1. Ru2NiAl3 (Pmmm): PBE atomic volume 13.1 Å^3/atom
2. monoclinic ordered Sn0.75Ge0.25 (C2/c, No. 15), (001) plane strained biaxially by -1.2%: MACE-MPA-0 (machine-learned potential) atomic volume 25.9 Å^3/atom
3. Ba2ZrTiO6 (P4/mmm): PBE atomic volume 14.1 Å^3/atom
4. Sn (Pm-3m): PBEsol atomic volume 28.0 Å^3/atom [experiment: Sn (I41/amd): volume = 27.05 Å³/atom (diffraction)]
5. trigonal Mg3SSeTe (P3m1, No. 156): PET-MAD-S 1.6+D3(BJ) (machine-learned potential) atomic volume 26.8 Å^3/atom
6. rhombohedral AlIn2GaO6 (aluminum indium gallium oxide) (R3, No. 146): MACE-MPA-0 (machine-learned potential) atomic volume 11.2 Å^3/atom
7. TlNiO3 (Pnma): PBE+U atomic volume 11.3 Å^3/atom [experiment: TlNiO3 (P21/c): volume = 10.66 Å³/atom (diffraction)]
8. rhombohedral ordered InSe0.5S0.5 (R3m, No. 160), (0001) plane strained biaxially by +2.25%: PET-OMAD-S+D3(BJ) (machine-learned potential) atomic volume 26.7 Å^3/atom
9. trigonal MnCo2 intermetallic (P-3m1, No. 164), at a pressure of 5 GPa: LDA atomic volume 9.6 Å^3/atom
10. hexagonal TaWCo6 intermetallic (P-6m2, No. 187), (0001) plane strained biaxially by +1.5%: LDA atomic volume 11.3 Å^3/atom
11. GaAlNSb (Pm): PET-OMat-S (machine-learned potential) atomic volume 18.7 Å^3/atom
12. TaMnAl10 (P312): PET-OMat-S (machine-learned potential) atomic volume 15.4 Å^3/atom
13. 8H-silicon carbide, (10-10) plane strained biaxially by -0.8%: PET-OMAD-S (machine-learned potential) atomic volume 10.2 Å^3/atom [experiment: unstrained SiC (8-layer polytype, P63mc): volume = 10.34 Å³/atom (diffraction)]
14. Ag9CuIn2Sn4 (Cm), +2% uniaxial strain along [100]: MACE-MPA-0 (machine-learned potential) atomic volume 20.3 Å^3/atom
15. In2Sb2AlP5 (Cm): PBEsol atomic volume 24.7 Å^3/atom
16. trigonal GeBi3InTe7 (P3m1, No. 156), at a pressure of 3 GPa: r²SCAN+rVV10 atomic volume 30.4 Å^3/atom
17. Ta2NbCN2 (Pm): MACE-MPA-0 (machine-learned potential) atomic volume 11.7 Å^3/atom
18. hcp Mg (P63/mmc): revPBE atomic volume 23.4 Å^3/atom [experiment: volume = 23.24 Å³/atom (diffraction)]
19. monoclinic ordered Si0.5Ge0.5 (Cm, No. 8): LDA atomic volume 20.6 Å^3/atom
20. monoclinic ZrGe2SiS8 (C2/m, No. 12): LDA atomic volume 18.5 Å^3/atom
21. monoclinic HfSSe (P2/m, No. 10), (100) plane strained biaxially by -3%: MACE-MPA-0+D3(BJ) (machine-learned potential) atomic volume 21.6 Å^3/atom
22. tetragonal CSi3 (P-4m2, No. 115): PBE atomic volume 14.9 Å^3/atom
23. cubic scandium nitride: revTPSS atomic volume 11.5 Å^3/atom [experiment: volume = 11.39 Å³/atom (diffraction)]
24. rhombohedral indium monoselenide: PBE+D3(BJ) atomic volume 29.4 Å^3/atom